Calculated properties

alpha-PbO2-type SnO₂ (100), film 9.6 angstroms in thickness
functional: DFT-PBEsol
electron affinity: 6.9 eV
lab value: SnO2 (P42/mnm): electron affinity 4.8 eV

Na₂SeO₄ (010) (No. 70), film 5.2 angstroms in thickness
functional: DFT-r2SCAN
electron affinity: 2.7 eV

Al₂BiLaO₆ (100) (No. 121), film 8.1 angstroms in thickness
functional: DFT-PBE
electron affinity: 3.6 eV

InSe (R3m), sheet, 3 layers
functional: DFT (LDA)
remark: doubtful
electron affinity: 4.9 eV
lab value: InSe (layered, R3m): electron affinity 4.45 eV (few layers)